First-principles data

Q: What does DFT (r2SCAN) give for MgCd2HgSe4 (Amm2) (remark: doubtful)?
A: The lattice thermal conductivity at 300 K, averaged over x, y and z is 1.627 W/m·K and the mean κ_lat of the monoisotopic crystal at T = 300 K is 1.646 W/m·K.

Task: estimate the PET-OMat-S (machine-learned potential) result for CdAs₂ (I4₁22, No. 98).
Answer: lattice thermal conductivity at 300 K, averaged over x, y and z 1.921 W/m·K, κL perpendicular to c at 300 K 1.423 W/m·K, c-axis lattice thermal conductivity at 300 K 2.917 W/m·K and mean κ_lat of the monoisotopic crystal at T = 300 K 1.930 W/m·K

Q: What does PET-OMat-S (machine-learned potential) give for B4PAs2Sb (Pmm2) (+0.5% biaxial strain in the (100) plane)?
A: The lattice thermal conductivity at 300 K, averaged over x, y and z is 173.3 W/m·K and the mean κ_lat of the monoisotopic crystal at T = 300 K is 199.7 W/m·K.

Q: What does DFT (PBEsol) give for wurtzite BAs (P63mc)?
A: The lattice thermal conductivity at 300 K, averaged over x, y and z is 928.8 W/m·K, the κL perpendicular to c at 300 K is 991.2 W/m·K, the c-axis lattice thermal conductivity at 300 K is 804.0 W/m·K and the mean κ_lat of the monoisotopic crystal at T = 300 K is 1054 W/m·K.
When BAs (F-43m) is measured, the thermal conductivity is 1320 W/(m K) (295 K). When BAs (zincblende, F-43m) is measured, the thermal conductivity is 1180 W/(m K) (single crystal, 298 K, isotopically pure 11B, highest of many spots, time-domain thermoreflectance) and the thermal conductivity is 1260 W/(m K) (single crystal, 298 K, isotopically pure 10B, highest of many spots, time-domain thermoreflectance).

Task: estimate the PET-MAD-S 1.6+D3(BJ) (machine-learned potential) result for AlGaO₃ (R3m, No. 160) (at 1 GPa).
Answer: lattice thermal conductivity at 300 K, averaged over x, y and z 6.403 W/m·K, κL perpendicular to c at 300 K 5.665 W/m·K, c-axis lattice thermal conductivity at 300 K 7.879 W/m·K and mean κ_lat of the monoisotopic crystal at T = 300 K 6.425 W/m·K

Q: What does DFT (r2SCAN) give for cubic SrF₂ (Fm3̄m, No. 225)?
A: The lattice thermal conductivity at 300 K, averaged over x, y and z is 10.06 W/m·K and the mean κ_lat of the monoisotopic crystal at T = 300 K is 10.08 W/m·K.
As measured, SrF2 (Fm-3m) has a thermal conductivity of 0.1 W/(cm K).

Q: What does PET-MAD-S 1.6 (machine-learned potential) give for GaInO₃ (R3c, No. 161) (-0.75% biaxial strain in the (0001) plane)?
A: The lattice thermal conductivity at 300 K, averaged over x, y and z is 12.65 W/m·K, the κL perpendicular to c at 300 K is 12.38 W/m·K, the c-axis lattice thermal conductivity at 300 K is 13.20 W/m·K and the mean κ_lat of the monoisotopic crystal at T = 300 K is 12.70 W/m·K.

Q: What does PET-OMat-S (machine-learned potential) give for CdMg₃Te₄ (P4̄3m, No. 215) (at 2 GPa)?
A: The lattice thermal conductivity at 300 K, averaged over x, y and z is 4.424 W/m·K and the mean κ_lat of the monoisotopic crystal at T = 300 K is 4.508 W/m·K.

Q: What does PET-OMat-S+D3(BJ) (machine-learned potential) give for BN (F4̄3m, No. 216) (-1.5% uniaxial strain along [111])?
A: The lattice thermal conductivity at 300 K, averaged over x, y and z is 856.2 W/m·K, the κL perpendicular to c at 300 K is 836.1 W/m·K, the c-axis lattice thermal conductivity at 300 K is 896.4 W/m·K and the mean κ_lat of the monoisotopic crystal at T = 300 K is 1736 W/m·K.
Measurements on unstrained BN (cubic, F-43m) find a thermal conductivity of 600 W/(m K) (300 K). Measurements on unstrained BN (zinc blende, F-43m) find a thermal conductivity of 7.4 W/(cm K) (300 K, highest experimentally achieved). Measurements on unstrained BN (zincblende, F-43m) find a thermal conductivity of 7.4 W/(cm K).

Task: estimate the PET-OMAD-S+D3(BJ) (machine-learned potential) result for Cd₄S₃Se (Amm2, No. 38).
Answer: lattice thermal conductivity at 300 K, averaged over x, y and z 5.470 W/m·K and mean κ_lat of the monoisotopic crystal at T = 300 K 5.603 W/m·K

Q: What does PET-MAD-S 1.6+D3(BJ) (machine-learned potential) give for full-Heusler TaFe2Al (Fm-3m) (at 16 GPa)?
A: The lattice thermal conductivity at 300 K, averaged over x, y and z is 54.14 W/m·K and the mean κ_lat of the monoisotopic crystal at T = 300 K is 55.12 W/m·K.

Q: What does DFT (PBEsol) give for Si₄GeC₃ (P4̄3m, No. 215) (remark: metallic, and in good metals electrons carry most of the heat; the lattice part leaves out scattering by electrons, so may be too high)?
A: The lattice thermal conductivity at 300 K, averaged over x, y and z is 68.35 W/m·K and the mean κ_lat of the monoisotopic crystal at T = 300 K is 80.82 W/m·K.

Task: estimate the PET-MAD-S 1.6 (machine-learned potential) result for SnGe (P6₃mc, No. 186) (remark: metallic, and in good metals electrons carry most of the heat; the lattice part leaves out scattering by electrons, so may be too high).
Answer: lattice thermal conductivity at 300 K, averaged over x, y and z 22.00 W/m·K, κL perpendicular to c at 300 K 22.65 W/m·K, c-axis lattice thermal conductivity at 300 K 20.68 W/m·K and mean κ_lat of the monoisotopic crystal at T = 300 K 23.50 W/m·K

Task: estimate the DFT (r2SCAN) result for AlGaCu₂O₄ (Pnnm, No. 58) (remark: doubtful).
Answer: lattice thermal conductivity at 300 K, averaged over x, y and z 26.24 W/m·K and mean κ_lat of the monoisotopic crystal at T = 300 K 26.61 W/m·K

Q: What does DFT (r2SCAN) give for hexagonal LiO (P6₃/mmc, No. 194)?
A: The lattice thermal conductivity at 300 K, averaged over x, y and z is 7.817 W/m·K, the κL perpendicular to c at 300 K is 8.399 W/m·K, the c-axis lattice thermal conductivity at 300 K is 6.654 W/m·K and the mean κ_lat of the monoisotopic crystal at T = 300 K is 7.902 W/m·K.

Q: What does DFT (r2SCAN) give for IrLiSe₂ (P3̄m1, No. 164)?
A: The lattice thermal conductivity at 300 K, averaged over x, y and z is 10.05 W/m·K, the κL perpendicular to c at 300 K is 14.19 W/m·K, the c-axis lattice thermal conductivity at 300 K is 1.785 W/m·K and the mean κ_lat of the monoisotopic crystal at T = 300 K is 10.29 W/m·K.